First-principles data

Compound, Symmetry, System, experimental value, Functional, Calculated band gap [eV]
monoclinic BF2, "P21/c, #14", -, -, HSE06+D3, 6.81
trigonal SrCu2Se2, "P-3m1, #164", -, -, evGW0@PBEsol, 1.11
γ-TeO2, P212121, +1.5% shear strain between [010] and [001], unstrained TeO2 (amorphous): optical gap 3.44 eV, N12, 3.08
cubic ordered Mg0.25Zn0.75Te, "P-43m, #215", under biaxial strain of +3% in the (110) plane, "unstrained Mg0.25Zn0.75Te (alloy, F-43m): band gap 2.4 eV (UV-vis-NIR transmittance)", evGW0@r2SCAN, 2.27